Simulation summary

With DFT-r2SCAN, we obtain for hexagonal WMoSe₄ (space group P6̄m2) (+0.5% (0001) biaxial strain) a calculated lowest direct bandgap of 1.381 eV. In the lab, unstrained WMoSe4 (alloy, P63/mmc) shows a smallest direct gap of 1.6 eV (80 K, reflectance).

Calculations on LiLaSn2O6 (space group I-42m) with SevenNet-l3i5 (machine-learned potential) (remark: without LO-TO splitting) yield a highest Γ-point phonon frequency of 734 cm^-1.

With DFT-PBE, we obtain for CoNi3Si8 (space group Pm-3m) (+4.5% shear strain between [001] and [110]) a ΔE vs. the undeformed cell of 8.199 meV/atom and a shear stress of 4.389 GPa.

Calculations on ZrSiO4 (space group P-6m2) with DFT-HSE06 yield a calculated electronic band gap of 6.36 eV. In the lab, ZrSiO4 (amorphous) shows a band gap of 6.0 eV.

Calculations on tetragonal LaTeCl (space group P4/nmm) with DFT-r2SCAN yield a calculated electronic band gap of 0.98 eV.

Calculations on orthorhombic CsTiSSe (space group Pmm2) with DFT-r2SCAN (remark: doubtful: it includes the strain energy of another functional's geometry) yield a ΔHf of -1.24 eV/atom.

With DFT-PBEsol, we obtain for PbSnSe2 (space group R-3m) a frequency of the lowest Γ-point optical mode (negative values denote imaginary frequencies) of 44.43 cm^-1.

Calculations on tetragonal PbTiO₃ (space group P4mm) (+2% (001) biaxial strain) with DFT-PBEsol (remark: doubtful) yield a unit cell dimension c of 4.023 Å, a mass density of 8.008 g cm⁻³, a longest Pb bond length in the first coordination shell of 2.821 Å and an out-of-plane strain normal to (001) of -3.980 %. Experiment gives unstrained PbTiO3 (P4mm) a density of 7.9 g/cm³ (single crystal). Experiment gives unstrained PbTiO3 (P4mm) a = 3.904, c = 4.157 Å (295 K, experimental ambient value quoted from Joseph et al.).

With GFN1-xTB (tight binding), we obtain for GaP (space group P63mc) (on the lattice of InP) a C44 of 25.82 GPa, a Poisson's ratio (Voigt–Reuss–Hill average) of 0.133, an aggregate compressional wave velocity VP of 4.637 km s⁻¹, a speed of sound (shear waves, polycrystal) of 3.017 km s⁻¹ and a Debye characteristic temperature from elastic data of 329.5 K. When unstrained GaP (F-43m) is measured, the Poisson's ratio is 0.305 (298 K), the longitudinal speed of sound is 6.32 km/s (298 K) and the transverse speed of sound is 3.75 km/s. When unstrained GaP (zincblende, F-43m) is measured, the Debye temperature is 450 K.

Calculations on double perovskite MgLa₂TiO₆ with DFT-PBE yield an electron band mass of 2.26 m0.

Calculations on Janus SnSSe (space group P3m1) with GW (G₀W₀@PBE) yield a calculated electronic band gap of 1.36 eV. Experiment gives SnSSe (alloy, P-3m1) a band gap of 1.59 eV (nanostructure, diffuse reflectance).

Calculations on trigonal HfNbMo₂C₂ (space group P3m1) with DFT-PBEsol yield a ρ × λ parallel to the c axis of 29.39 10⁻¹⁶ Ω m².